{"compound": "alpha-cristobalite SiO2", "space_group": "P41212", "system": "-1.2% uniaxial strain along [100]", "method": "PBE", "electron effective mass [mₑ]": 0.67, "lab value": "SiO2 (amorphous): electron mass = 0.5 m_e (film, tunnelling effective mass, thermally grown thin oxide, Fowler-Nordheim tunnelling)"}
{"compound": "1T-niobium ditelluride", "space_group": "P-3m1, #164", "method": "PBE+D3(BJ)", "remark": "without LO-TO splitting", "highest-frequency Γ mode without LO–TO splitting [cm-1]": 259, "lab value": "NbTe2 (monoclinic distorted 1T, C2/m): highest zone-centre phonon = 254.1 cm⁻¹ (Raman spectroscopy)"}
{"compound": "SiGe", "space_group": "I-4m2, #119", "system": "+3% uniaxial strain along [110]", "method": "r²SCAN", "computed bandgap energy [eV]": 0.5, "lab value": "Si0.5Ge0.5 (alloy, amorphous): optical gap = 1.43 eV (film, hydrogenated a-Si,Ge:H, about 50 at.% Ge, magnetron sputtered, Tauc plot)"}
{"compound": "PdAuSn8", "space_group": "C222", "method": "r²SCAN", "average volume per atom [Å3/atom]": 25}
{"compound": "rhombohedral Bi2Se3", "space_group": "R-3m", "method": "r2SCAN+rVV10", "minimum optical phonon frequency ω_min at the Γ point (imaginary modes negative) [cm-1]": 40.20}
{"compound": "AlB2-type niobium diboride", "space_group": "P6/mmm, #191", "system": "+2% uniaxial strain along [0001]", "method": "SevenNet-l3i5 (machine-learned potential)", "remark": "without LO-TO splitting", "highest-frequency Γ mode without LO–TO splitting [cm-1]": 808}
{"compound": "In2GaAlO6", "space_group": "P-6m2, #187", "system": "+1.6% uniaxial strain along [0001], other dimensions held", "method": "PBE", "avg. NN distance rNN [Å]": 2.000, "shortest O nearest-neighbour distance [Å]": 1.912, "maximum first-shell O–neighbour separation r_max [Å]": 2.218}
{"compound": "w-boron nitride", "space_group": "P63mc, #186", "system": "-0.75% biaxial strain in the (0001) plane", "method": "PET-OMAD-S (machine-learned potential)", "remark": "without LO-TO splitting", "highest-frequency Γ mode without LO–TO splitting [cm-1]": 1144, "lab value": "unstrained BN (hexagonal, AA' stacking, P63/mmc): highest zone-centre phonon = 1367 cm⁻¹ (infrared spectroscopy)"}
{"compound": "3R-NbS2", "space_group": "R3m", "method": "SCAN", "mean density of states in a window of roughly ±0.2 eV centred on EF [states/eV per atom]": 0.842, "average Fermi velocity [10⁵ m/s]": 2.454}
{"compound": "gold dioxide (AuO2)", "space_group": "Cmcm, #63", "system": "-1.6% uniaxial strain along [100]", "method": "PBE+D3(BJ)", "maximum first-shell O–neighbour separation r_max [Å]": 1.980, "mean transverse normal strain [%]": 0.917}
{"compound": "magnesium germanium nitride (MgGeN2)", "space_group": "R-3m, #166", "system": "+1.6% uniaxial strain along [0001]", "method": "PET-MAD-S 1.6 (machine-learned potential)", "average volume per atom [Å3/atom]": 9}
{"compound": "Mo2RhPt", "space_group": "Pmm2, #25", "system": "+1.6% biaxial strain in the (100) plane, other dimensions held", "method": "RPBE", "mean density of states in a window of roughly ±0.2 eV centred on EF [states/eV per atom]": 0.922}
{"compound": "Mg4Se3Te", "space_group": "P3m1, #156", "system": "-0.8% uniaxial strain along [1-100]", "method": "revPBE", "computed bandgap energy [eV]": 1.8}
{"compound": "KScAg4O4", "space_group": "I-4m2, #119", "system": "at 20 GPa", "method": "r²SCAN", "volume change [%]": -16.79}
{"compound": "germanium carbide (GeC)", "space_group": "R-3m, #166", "system": "on the lattice of SiC", "method": "WC", "computed bandgap energy [eV]": 0.0}
{"compound": "Au2BrI", "space_group": "R3m", "method": "PBEsol", "ρ_calc [g/cm^3]": 8.048, "lattice parameter c [Å]": 21.87, "avg. NN distance at the Au site (4 neighbors) [Å]": 2.721}
{"compound": "Ti2Mo2CN", "space_group": "Imm2, #44", "system": "+1.6% biaxial strain in the (100) plane, other dimensions held", "method": "PBEsol", "computed bandgap energy [eV]": 0.0}
{"compound": "MnFe2Co4Ni5", "space_group": "Pmm2, #25", "system": "+0.8% biaxial strain in the (001) plane", "method": "PBE", "mean density of states in a window of roughly ±0.4 eV centred on EF [states/eV per atom]": 1.012, "spin polarisation near the Fermi level [%]": -37.87, "maximum local spin moment [μB]": 3.079, "strain energy [meV per atom]": 0.922, "mean in-plane normal stress in the tension-positive convention [GPa]": 1.690}
{"compound": "GeSnO4", "space_group": "P63mc", "method": "r²SCAN", "minimum optical phonon frequency ω_min at the Γ point (imaginary modes negative) [cm-1]": -134.8, "mean high-frequency relative permittivity": 2.323, "static refractive index n(0) averaged over directions": 1.524, "extraordinary minus ordinary refractive index": 0.000}
{"compound": "WTiSe4", "system": "sheet", "method": "HSE03", "computed bandgap energy [eV]": 0.0}
{"compound": "GeSi5C6", "space_group": "P31m, #157", "system": "+0.5% biaxial strain in the (10-10) plane", "method": "GFN1-xTB (tight binding)", "harmonic mean of the directional hole effective masses [mₑ]": 0.986, "strain energy [meV per atom]": 0.782, "mean in-plane normal stress in the tension-positive convention [GPa]": 2.198}
{"compound": "VZn2Al", "space_group": "P4/mmm, #123", "system": "-3% biaxial strain in the (100) plane, other dimensions held", "method": "PBE", "mean density of states in a window of roughly ±0.2 eV centred on EF [states/eV per atom]": 0.326, "average Fermi velocity [10⁵ m/s]": 4.507, "strain energy [meV per atom]": 26.16, "mean in-plane normal stress in the tension-positive convention [GPa]": -10.20}
{"compound": "Hf3Zr3CN5", "space_group": "Cm", "method": "PET-MAD-S 1.6 (machine-learned potential)", "arithmetic mean of the Voigt and Reuss shear moduli [GPa]": 162.1, "Young's modulus E in the Hill approximation [GPa]": 396.5, "ν (Hill average)": 0.224, "polycrystalline longitudinal sound velocity [km s⁻¹]": 6.638, "vt (polycrystal) [km s⁻¹]": 3.961, "Debye temperature derived from elastic moduli [K]": 571.1}
{"compound": "antimony sulfide (Sb2S3)", "system": "2D sheet", "method": "LAK", "computed bandgap energy [eV]": 1.6}
{"compound": "WSeTe", "system": "2D sheet, +2.25% uniaxial strain along a shortest lattice vector, other dimensions held", "method": "PBEsol", "remark": "doubtful", "ionization energy [eV]": 5.4}
{"compound": "FeMnCdPb", "space_group": "P4mm, #99", "system": "at 6 GPa", "method": "SCAN", "mean density of states in a window of roughly ±0.2 eV centred on EF [states/eV per atom]": 0.562, "average Fermi velocity [10⁵ m/s]": 3.698, "spin polarisation near the Fermi level [%]": -51.95, "maximum local spin moment [μB]": 3.823}
{"compound": "rock-salt ScBi", "space_group": "Fm-3m", "method": "PBE", "computed bandgap energy [eV]": 0.0}
{"compound": "Ga2TeSe", "system": "2D sheet", "method": "r²SCAN", "remark": "doubtful", "electron affinity χ [eV]": 4.0}
{"compound": "AlSc3O6", "space_group": "R3", "system": "+1.5% uniaxial strain along [0001]", "method": "PBE", "average volume per atom [Å3/atom]": 11}
{"compound": "Hf2N2S", "space_group": "P63/mmc, #194", "method": "PET-OMAD-S (machine-learned potential)", "average volume per atom [Å3/atom]": 14}
{"compound": "V2SSe3", "space_group": "P3m1, #156", "system": "+2% biaxial strain in the (0001) plane, other dimensions held", "method": "r2SCAN+rVV10", "mean density of states in a window of roughly ±0.2 eV centred on EF [states/eV per atom]": 0.146, "spin polarisation near the Fermi level [%]": 3.77, "maximum local spin moment [μB]": 1.107}
{"compound": "SnS2", "system": "sheet", "method": "PBEsol", "electron affinity χ [eV]": 5.2}